DFT results

crystal, space group, case, theory, remark, cell volume per atom [Å³/atom], experimental value
B4AsP3, P-43m, -, DFT-PBEsol, -, 12, -
BaPtZn, P6_3/mmc, -, SCAN, -, 26, -
ordered Sc0.5Al0.5N, P-4m2, +2% biaxial strain in the (001) plane, PET-OMat-S+D3(BJ) (machine-learned potential), -, 12, -
Zr3Co4Ge4, Immm, -0.8% biaxial strain in the (001) plane, r2SCAN+rVV10, -, 14, -
In2GaAlN4, P-42m, -2% biaxial strain in the (001) plane, GFN1-xTB (tight binding), -, 14, -
NbB, P21/m, -, DFT-HSE06, -, 11, NbB (Cmcm): volume = 11.39 Å³/atom (diffraction)
SrZnSi3, I4mm, -, DFT-PBEsol, -, 19, -
VNO2F6, Cmmm, at 2 GPa, rVV10, doubtful: it relaxed to a cell whose proportions differ from the given one's by over 8%, 12, -